Computed values

Experimentally, TiO2 (phase not stated) has an electron affinity of 4 eV. According to DFT-PBEsol, columbite TiO₂ (100) (film 6.8 angstroms in thickness) has a conduction band minimum below the vacuum level of 5.24 eV.
At the DFT (LDA) level, CuSnO2 (P4mm) shows an E_form of -1.00 eV per atom.
At the r2SCAN+rVV10 level, a (11-20) film of KCaCO3F (about 8 Å thick, with S for the outermost O) shows a valence band maximum below the vacuum level of 5.80 eV.
At the DFT-PBE level, ordered W₀.₅Mo₀.₅O₃ (#35) (remark: doubtful: it includes the strain energy of another functional's geometry) shows an E_form of -2.07 eV per atom.
At the DFT-PBEsol level, a Sn_In center in InGaAlAs₃ (#156) (1/4 substitution) shows a lattice parameter a of 4.132 Å, a cell length c of 10.11 Å, an average distance from the dopant site to its 4 nearest neighbors of 2.625 Å and a change in average atomic volume of 1.206 %.
At the DFT-PBE level, a neutral V_B center (site 2 of 4) in AlB₄P₅ (#8) (30-atom cell, chemical potentials of the pure elements) shows a defect formation enthalpy ΔH_f of 2.85 eV.
At the DFT-PBE level, InN (101̄0) (film 12.2 angstroms in thickness) (remark: doubtful: it includes the strain energy of another functional's geometry) shows a surface energy σ of 1.29 J m-2.
At the DFT (LDA) level, AlSb (#63) shows a near-Fermi-level density of states (DOS, window half-width ≈ 0.2 eV) of 0.336 states/eV per atom and an avg. Fermi velocity v_F of 8.440 10⁵ m/s.
At the DFT-PBE level, LaYNb₂O₈ (#5) shows a lattice parameter a of 7.320 Å, a length of lattice vector b of 11.38 Å and a cell length c of 5.217 Å.
According to DFT (LDA), an As_Te center (next to 1 Cd and 3 Zn) in CdZn₅S₃Te₃ (#156) (1/9 substitution) has a substitution energy E_sub of 0.46 eV.
At the DFT-PBE level, Ni2Pt6GeSi3 (Pm) shows a D_calc of 13.67 g/cm³, a nearest-neighbor distance averaged over all atoms of 2.394 Å, a lattice parameter a of 6.353 Å, a length of lattice vector b of 3.633 Å, a cell length c of 7.612 Å and a β (conventional cell) of 92.16 degrees.
At the DFT-PBEsol level, Al₂Ti (111) (#225) (film 17.8 angstroms in thickness) shows a nearest-neighbor distance averaged over all atoms of 2.634 Å, a vertical distance between the film's topmost and bottommost nuclei of 15.23 Å and a minimum distance between any two atoms of 2.542 Å.
At the r2SCAN+D3(BJ) level, beta-Ga₂Se₃ (010) (film 6.0 angstroms in thickness) shows a valence band maximum below the vacuum level of 5.88 eV.
In the lab, bulk ZrS2 (P-3m1) shows a band gap of 1.82 eV. At the DFT-PBE level, ZrS₂ (010) (#14) (film 9.5 angstroms in thickness) shows a computed VBM–CBM gap of 0.79 eV.
According to DFT-PBEsol, an atomically thin sheet of ordered GeI₁.₂₅Br₀.₇₅ (remark: doubtful: the cell and its end members may not have kept one structure) has an E_mix (reference: GeI₂ and GeBr₂ sheets of the same type) of 4.038 meV per atom.
According to DFT-r2SCAN, a Li_Na center in Na₂CaOF₂ (#123) (1/8 substitution) (remark: doubtful: it includes the strain energy of another functional's geometry) has a substitution energy E_sub of -0.29 eV.
According to vdW-DF, Co₂Pd (100) (#71) (film 6.5 angstroms in thickness) (remark: doubtful: it includes the strain energy of another functional's geometry) has a surface energy σ of 1.90 J m-2.
At the PBE+D3(BJ) level, the (10-10) surface of LiI (P63mc) (4.0 Å film) shows a surface energy σ of 0.22 J m-2.
According to DFT-PBEsol, ordered Ga₀.₅Al₀.₅N (112̄0) (#156) (film 4.7 angstroms in thickness) has a computed VBM–CBM gap of 1.62 eV.
At the DFT-PBEsol level, the (001) surface of argutite (GeO₂) (film 4.4 angstroms in thickness) shows a valence band maximum below the vacuum level of 6.95 eV.
According to HSE03, GeSiO4 (P2/c) has a computed VBM–CBM gap of 4.47 eV.
In the lab, CrTe (P63/mmc) shows a volume of 21.31 Å³/atom (diffraction). According to CHGNet 0.3.0 (machine-learned potential), NiAs-type CrTe has a cell volume per atom of 23.2 Å3/atom.
According to DFT (LDA), a Pd_Au center in Au (1/27 substitution) (remark: doubtful) has a near-Fermi-level density of states (DOS, window half-width ≈ 0.4 eV) of 0.252 states/eV per atom.
Measurements on Mg0.5Zn0.5O (alloy) find a band gap of 4.5 eV (film, metastable solid solution). At the DFT-PBE level, MgZnO2 (P4/mmm) shows a computed VBM–CBM gap of 1.43 eV.